Compound  Symmetry  Theory  Remark  Result  expt.
Mn2CoRu3Sn2  Fmmm  r²SCAN  -  formation energy -0.12 eV/atom  -
FrRbAg2Te2 (francium rubidium silver telluride)  P-3m1  r²SCANh  -  calculated smallest direct gap 1.366 eV  -
Y-Rh-Ga compound YRh2Ga3  P6/mmm  AM05  -  volume 16.6 Å³/atom  -
BaLu2Se3 (barium lutetium selenide)  P-3m1  MACE-MPA-0 (machine-learned potential)  -  elastic constant C44 48.50 GPa; Poisson's ratio (Hill average) 0.280; longitudinal speed of sound in a polycrystal 3.722 km/s; transverse speed of sound in a polycrystal 2.057 km/s; elastic Debye temperature 228.5 K  -
RbICl2  P63/mmc  MACE-MPA-0 (machine-learned potential)  -  formation energy -1.26 eV/atom  RbICl2 (Pnma): formation enthalpy -491.3 kJ/mol (powder, reaction calorimetry with aqueous silver nitrate)
AlB2N2P  I-4m2  mBJ  -  hole mass (harmonic mean over directions) 0.489 m_e  -
ordered SnZnSe1.5Te0.5  C2  GGA-PBEsol  without LO-TO splitting  highest zone-center phonon 205 cm-1  -
Mg-Ti-Ni compound MgTiNi2  Fm-3m  HSE06  -  bulk modulus 138 GPa  -